Computed values

PBE+D3 gives Ge2SSe3 [C2] a direction-averaged optical dielectric constant of 6.713 and a polarization-averaged long-wavelength refractive index of 2.591.
BLYP gives AlBN2 [P3m1] (ε_[0001] = -1.2%, uniaxial) a direction-averaged optical dielectric constant of 4.674, a polarization-averaged long-wavelength refractive index of 2.162 and a birefringence Δn (n_e − n_o) of -0.025.
DFT (PBE) predicts that cubic Si3N4 has a direction-averaged optical dielectric constant of 5.244. Experiment gives Si3N4 (amorphous) an electronic permittivity of 3.8.
r²SCAN+D4 predicts that Mg5Zn2O7 [C2/m] has a direction-averaged optical dielectric constant of 3.433 and a polarization-averaged long-wavelength refractive index of 1.853.
DFT (PBEsol) gives stishovite (SiO2) (+3.6% [001]/[100] shear strain) a direction-averaged optical dielectric constant of 3.514. In experiments on unstrained SiO2 (phase not stated), the electronic permittivity is 2.3 (square of refractive index).
PBE+D3(BJ) predicts that delta-GaSe [P63mc] (remark: doubtful) has a direction-averaged optical dielectric constant of 7.899 and a polarization-averaged long-wavelength refractive index of 2.810. Experiment gives GaSe (phase not stated) an electronic permittivity of 6.55 and a refractive index of 2.94 (at 589 nm).
r2SCAN meta-GGA gives In2Ge2O5 [P-3m1] (remark: doubtful) a direction-averaged optical dielectric constant of 7.582 and a polarization-averaged long-wavelength refractive index of 2.753.
DFT (PBE) predicts that ZnO [P42/mnm] (remark: doubtful) has a direction-averaged optical dielectric constant of 5.167. Measurements on ZnO (wurtzite, P63mc) find an electronic permittivity of 3.7 (298 K).
DFT (PBEsol) gives α-CsCl (under 1.5 GPa pressure) a direction-averaged optical dielectric constant of 3.115, a polarization-averaged long-wavelength refractive index of 1.765 and a birefringence Δn (n_e − n_o) of 0.000. Experimentally, CsCl (Pm-3m) at ambient pressure has an electronic permittivity of 2.6. Experimentally, CsCl (cubic, Pm-3m) at ambient pressure has a refractive index of 1.6418 (at 589 nm, 298 K).
r2SCAN meta-GGA predicts that 8H-SiC (+3% (0001) biaxial strain) has a direction-averaged optical dielectric constant of 6.756. In experiments on unstrained SiC (phase not stated), the electronic permittivity is 6.7 (table mostly at 300 K).
r²SCAN+D3(BJ) predicts that WSeTe [P-6m2] (-0.75% (0001) biaxial strain) (remark: doubtful) has a direction-averaged optical dielectric constant of 13.64 and a polarization-averaged long-wavelength refractive index of 3.694.
DFT (PBE) gives YIn2N3 [P-3m1] (in the YSc2N3 lattice) (remark: doubtful) a direction-averaged optical dielectric constant of 9.004 and a polarization-averaged long-wavelength refractive index of 3.001.
DFT-LDA gives ZrS2 [P42/nmc] (remark: doubtful) a direction-averaged optical dielectric constant of 15.91. Experiment gives ZrS2 (P-3m1) an electronic permittivity of 9.23 (in the basal plane, infrared reflectivity).
DFT-LDA gives vacancy-ordered double perovskite K2PtBr6 [Fm-3m] (remark: doubtful) a direction-averaged optical dielectric constant of 5.007 and a polarization-averaged long-wavelength refractive index of 2.238.
DFT (PBEsol) predicts that Ga4P3As [Amm2] (+0.75% uniaxial strain along [100]) (remark: doubtful) has a direction-averaged optical dielectric constant of 11.32 and a polarization-averaged long-wavelength refractive index of 3.365.
DFT (PBEsol) gives Li3Bi [P63/mmc] (remark: doubtful) a direction-averaged optical dielectric constant of 10.18 and a polarization-averaged long-wavelength refractive index of 3.191.
r²SCAN+D3(BJ) gives YSc2InN4 [I-4m2] (remark: doubtful) a direction-averaged optical dielectric constant of 8.870 and a polarization-averaged long-wavelength refractive index of 2.978.
DFT (PBE) predicts that K2Mg2SbBi [P4mm] (remark: doubtful) has a direction-averaged optical dielectric constant of 9.347.
DFT (PBE) predicts that HgTe [P3221] (+1% (0001) biaxial strain) (remark: doubtful) has a direction-averaged optical dielectric constant of 13.35 and a polarization-averaged long-wavelength refractive index of 3.653. Experimentally, unstrained HgTe (F-43m) has an electronic permittivity of 15.2 (300 K) and a refractive index of 3.7.
r2SCAN meta-GGA predicts that rock-salt CsF has a direction-averaged optical dielectric constant of 2.275, a polarization-averaged long-wavelength refractive index of 1.508 and a birefringence Δn (n_e − n_o) of 0.000. Experimentally, CsF (Fm-3m) has an electronic permittivity of 2.16 and a refractive index of 1.48 (at 390 nm).
DFT (PBEsol) predicts that Ag3ClBr2 [P-6m2] (remark: doubtful) has a direction-averaged optical dielectric constant of 6.165.
DFT (PBE) predicts that Be3HgS2Te2 [R3m] (remark: doubtful) has a direction-averaged optical dielectric constant of 7.646.
DFT (PBEsol) gives HgF2 [Fm-3m] (under 2.5 GPa pressure) (remark: doubtful) a direction-averaged optical dielectric constant of 3.899 and a polarization-averaged long-wavelength refractive index of 1.974.
DFT (PBE) gives ScBN2 [P3m1] a direction-averaged optical dielectric constant of 7.619.